Calculated properties

crystal & symmetry & system & method & remark & result & experiment \\
\hline
Cr$_2$F$_3$Cl$_3$ & - & nanosheet, +2.4% in-plane uniaxial strain perpendicular to the shortest lattice vector & PBEsol & doubtful & IP 6.21 eV & - \\
HfW2N3 & P2/m & - & PBE & - & shortest bond length from Hf to its first coordination sphere 2.215 Å; distance from Hf to its farthest first-shell neighbor 2.259 Å & - \\
trigonal InGaAsSb & P3m1 & - & PBEsol & - & lowest zone-center optical phonon frequency (negative if imaginary) 37.94 cm^-1 & - \\
trigonal In$_4$Se$_3$S & P3m1 & +1% axial strain along [1$\bar{1}$00] at fixed cross-section & PBE+D3 & - & calculated direct gap E$_g$,dir 0.319 eV & - \\
monoclinic Pb$_2$P$_2$S$_7$ & C2 & under uniaxial strain of +1% in the [001] direction & mBJ & doubtful & electron band mass 1.65 m_e & - \\
C & Fd-3m & +0.5% biaxial strain in the (001) plane & Tersoff (force field) & - & strain-induced change in total energy 1.037 meV per atom; average in-plane normal stress (+ tensile, − compressive) 5.808 GPa & - \\
Mg3Zn5O8 & Pm & -1% uniaxial strain along [001] & r2SCAN & - & lattice constant a 7.564 Å; lattice parameter b 3.267 Å; cell parameter along the c axis 7.668 Å; density 4.641 g cm⁻³; average nearest-neighbor distance 1.966 Å; shortest bond length from O to its first coordination sphere 1.955 Å & - \\
tetragonal Ni$_2$InSb & P4/mmm & - & PET-OMat-S (machine-learned potential) & - & incompressibility 105 GPa & - \\
trigonal ZrSnSSe$_3$ & P3m1 & (0001) plane strained biaxially by -1.2% & r2SCAN+rVV10 & - & hole effective mass (harmonic mean over directions) 0.511 m_e; strain-induced change in total energy 3.301 meV per atom; average in-plane normal stress (+ tensile, − compressive) -1.789 GPa & - \\
hexagonal Li$_8$NiO$_5$F & P6$_3$ & - & PBE+U & - & highest spin moment of any atom 2.050 μ_B & - \\
monoclinic TaVO$_5$ & P2$_1$/m & P = 4.5 GPa & PET-OMat-S (machine-learned potential) & - & volume per atom 12.9 Å^3/atom & TaVO5 (Pnma) at ambient pressure: volume = 16.19 Å³/atom (diffraction) \\
Sr3SnO & Pm-3m & on the lattice of Ca3SnO & rSCAN & - & calculated E$_g$ 0.00 eV & - \\
Fe6SnGe2Si3 & P3m1 & - & PET-OMat-S (machine-learned potential) & - & ΔE$_f$ -0.19 eV per atom & - \\
tetragonal SrCaCu$_2$O$_4$ & P4/mmm & - & PW91 & doubtful: it includes the strain energy of another functional's geometry & ΔE$_f$ -1.83 eV per atom & - \\
rock salt baria & Fm$\bar{3}$m & - & LDA & - & volume per atom 20.3 Å^3/atom & - \\
monoclinic TaWSSe$_3$ & Pm & under uniaxial strain of +3% in the [100] direction & PBE & - & calculated E$_g$ 0.00 eV & - \\
trigonal Pb$_3$C$_2$Ge & P3m1 & - & rev-vdW-DF2 & - & density 8.570 g cm⁻³; average nearest-neighbor distance 2.388 Å; lattice constant a 3.953 Å; average Pb-site bond length (first coordination sphere) 2.370 Å & - \\
tetragonal CoCuMo$_2$ & P4/mmm & - & SevenNet-0 (machine-learned potential) & - & shear modulus (VRH average) 40.52 GPa; Young's modulus E in the Hill approximation 116.4 GPa; second-order elastic constant C$_{11}$ 311.9 GPa; second-order elastic constant C$_{12}$ 276.5 GPa; second-order elastic constant C$_{13}$ 302.8 GPa; second-order elastic constant C$_{33}$ 449.5 GPa & - \\
monoclinic Sc$_3$InAl$_2$N$_6$ & Cm & (001) plane strained biaxially by -1.5% & HSEsol & - & calculated E$_g$ 2.19 eV & - \\
tetragonal WHfO$_4$ & P$\bar{4}$2$_1$m & - & PBEsol & - & calculated E$_g$ 0.00 eV & - \\
orthorhombic Sc$_2$PbSe$_4$ & Pnma & - & PBE & - & volume per atom 25.1 Å^3/atom & - \\
hexagonal VTaNb$_2$N$_4$ & P$\bar{6}$m2 & P$\bar{6}$m2 ordering, 9% unlike pairs & LDA & - & calculated E$_g$ 0.00 eV & - \\
rutile ruthenium oxide & - & - & PBE & - & volume per atom 10.6 Å^3/atom & volume = 10.46 Å³/atom (diffraction) \\
Na6SbBi & P-6m2 & +2% uniaxial strain along [0001], other dimensions held & PBEsol & - & average nearest-neighbor distance 3.150 Å; shortest bond length from Bi to its first coordination sphere 3.093 Å; distance from Bi to its farthest first-shell neighbor 3.507 Å & - \\
hexagonal Ca$_2$SSe & P$\bar{6}$m2 & - & PBE & - & lowest zone-center optical phonon frequency (negative if imaginary) 99.29 cm^-1; average electronic part of the relative permittivity 4.175 & - \\
monoclinic K$_2$TaNbO$_6$ & C2 & - & r2SCAN & - & density 4.695 g cm⁻³; average nearest-neighbor distance 2.101 Å; lattice constant a 5.278 Å; lattice parameter b 9.686 Å; cell parameter along the c axis 6.302 Å; lattice parameter β (conventional cell) 100.3 degrees & - \\
Ba3Sc2O5F2 & I4/mmm & - & LDA & - & calculated E$_g$ 3.91 eV & - \\
rhombohedral LiNaTa$_2$O$_6$ & R3 & - & SevenNet-0+D3(BJ) (machine-learned potential) & - & lowest zone-center optical phonon frequency (negative if imaginary) 118.9 cm^-1 & - \\
hexagonal WMoSe$_4$ & P$\bar{6}$m2 & - & rev-vdW-DF2 & - & volume per atom 20.6 Å^3/atom & - \\
tetragonal AlIn$_2$GaAs$_4$ & P$\bar{4}$2m & +1.6% axial strain along [001] at fixed cross-section & SevenNet-l3i5 (machine-learned potential) & - & strain-induced change in total energy 1.774 meV per atom; σ (uniaxial, tension positive) 1.326 GPa & - \\
PbTiO2S & Pmm2 & - & PBE & doubtful: it includes the strain energy of another functional's geometry & ΔE$_f$ -1.78 eV per atom & - \\
trigonal NaLiS$_2$ & P3m1 & (0001) plane strained biaxially by +1.5% & HSE06@PBE & - & calculated E$_g$ 2.32 eV & - \\